Simulation summary

| Compound | Symmetry | System | lab value | Functional | Remark | Result |
|---|---|---|---|---|---|---|
| AlTaO₄ | C2/m, monoclinic | - | - | r2SCAN+D3(BJ)-ATM | - | formation energy from the elements -3.21 eV per atom |
| ordered GaSe₀.₅S₀.₅ | - | 2D sheet | - | DFT-LDA | doubtful | ionization energy 6.21 eV |
| PdTe2 | P-3m1 | - | volume = 23.90 Å³/atom (113 K, diffraction) | PET-OMAD-S (machine-learned potential) | - | cell volume per atom 23.8 Å³/atom |
| Al₂CTe | - | (112̄0) slab, thickness: approx. 7 Å, indexing: ordered cell, substitution: Se for outermost Te | - | GGA-PBE | - | CBM depth below vacuum 3.99 eV |